- ZnGaAlO₄ (Imma): PET-OMAD-S (machine-learned potential) V/N 9.9 A^3/atom
- Ti₂Ru₃RhAl₂ (P4/mmm), +1% isotropic strain within the (001) plane: r²SCAN V/N 14.1 A^3/atom
- ordered CdS₀.₅Se₀.₅ (P4/mmm), at 2 gigapascals: PBE V/N 21.5 A^3/atom
- SrCl₂ (strontium chloride) (Pnnm): PBEsol V/N 32.5 A^3/atom [measured: SrCl2 (Fm-3m): volume 28.23 Å³/atom (diffraction)]
- B1 barium telluride: rSCAN V/N 44.5 A^3/atom [measured: volume 42.62 Å³/atom (diffraction)]
- ordered NbS₁.₅Se₀.₅ (P3m1): GFN1-xTB (tight binding) V/N 16.5 A^3/atom
- WCoSi (Pnma): PBE V/N 12.7 A^3/atom
- pre-perovskite lead titanate, -0.75% isotropic strain within the (110) plane: PBE V/N 15.1 A^3/atom [measured: unstrained PbTiO3 (I4/m): volume 14.65 Å³/atom (293 K, diffraction)]
- TiHfCN (P3m1): PET-OMat-S (machine-learned potential) V/N 11.5 A^3/atom
- Mn₃Al (I4/mmm), +2% isotropic strain within the (001) plane: PET-OMat-S (machine-learned potential) V/N 12.5 A^3/atom
- SnMoS₄ (Cm), -3% isotropic strain within the (100) plane: PBE+D3(BJ) V/N 19.0 A^3/atom
- CsCl-type cesium iodide: PET-OMat-S (machine-learned potential) V/N 51.1 A^3/atom [measured: volume 47.62 Å³/atom (diffraction)]
- ordered Ge₀.₅Si₀.₅O₂ (C2), -1.6% isotropic strain within the (001) plane: rigid-ion Morse (force field) V/N 16.9 A^3/atom
- Na₂MnGeS₄ (I4̄2m): MACE-MPA-0 (machine-learned potential) V/N 21.3 A^3/atom
- MgZn₂O₃ (Cm), Cm ordered phase, 50% dissimilar pairs: MACE-MPA-0+D3(BJ) (machine-learned potential) V/N 12.0 A^3/atom
- ScTaO₄ (scandium tantalate) (P1̄), +1% strain applied along the [100] axis: PBEsol V/N 10.9 A^3/atom
- Ba2MgB6O12 (R-3): SevenNet-0 (machine-learned potential) V/N 12.0 A^3/atom [measured: volume 11.57 Å³/atom (293 K, diffraction)]
- ordered Hf₀.₆Zr₀.₄N (R3̄m), +1% isotropic strain within the (0001) plane: PBE V/N 12.0 A^3/atom
- CoAl (cobalt aluminide) (P2₁3): PBEsol V/N 11.7 A^3/atom
- PbSiGe2 (P3m1): PBEsol V/N 26.1 A^3/atom
- Al₂GaAs₃ (I4̄m2), +1% isotropic strain within the (110) plane: LDA V/N 22.6 A^3/atom
- Ga₂AlAs₃ (P6₃mc): optB88-vdW V/N 24.1 A^3/atom
- TlBiSSe (C2/m): MACE-MPA-0 (machine-learned potential) V/N 29.5 A^3/atom
- MoAsI (Pnma), +0.5% isotropic strain within the (001) plane: PBE+D3(BJ) V/N 22.3 A^3/atom